Ti5SnIn2O2 in No. 139 by GGA-PBEsol => density of states within about 0.4 eV of the Fermi energy 0.827 states/eV per atom, highest Γ-point phonon frequency of the simulation cell 546.3 cm⁻¹
BeGa2SiN4 in No. 121 by PET-OMAD-S (machine-learned potential) => enthalpy of formation -0.95 eV/atom
BaAu2O4 in I41/a, +1.2% uniaxial strain along [001] by WC => cell volume per atom 15.1 Å3/atom; vs measured: unstrained BaAu2O4 (I41/a): volume = 15.14 Å³/atom (diffraction)
ScNaTe2 in No. 113 by r²SCAN (remark: without LO-TO splitting) => top zone-centre optical mode 260 cm⁻¹
Co2TiAl in No. 123 by SevenNet-0 (machine-learned potential) => cell volume per atom 12.3 Å3/atom
SnBiTe3 in R-3 by r2SCAN+D3(BJ) => calculated density 6.588 g/cm^3, mean NN distance 2.843 Å, cell parameter a 7.503 Å, lattice parameter c 22.04 Å, Sn-site bond length averaged over the 4 nearest neighbours 2.762 Å
Hg3Be2Se5 in No. 160 by GGA-PBEsol => enthalpy of formation -0.32 eV/atom
Ca2YMg3 in P4/mmm by r²SCAN => calculated density 2.228 g/cm^3, mean NN distance 3.374 Å, cell parameter a 3.883 Å, lattice parameter c 11.96 Å, first-shell ⟨d⟩ at the Mg site 3.561 Å
MgLaCu in No. 129 by HSE => density of states within about 0.2 eV of the Fermi energy 0.611 states/eV per atom
LaGe2NbO8 in I-4m2 by DD-RSH-CAM => computed minimum direct energy gap 5.340 eV
Ge2HfO4 in P42/mbc by N12 (remark: doubtful: it includes the strain energy of another functional's geometry) => enthalpy of formation -2.14 eV/atom
Cu2Sb-type MnAlGe in P4/nmm by MACE-MPA-0 (machine-learned potential) => lowest optical phonon frequency at Γ (imaginary shown as negative) 122.1 cm⁻¹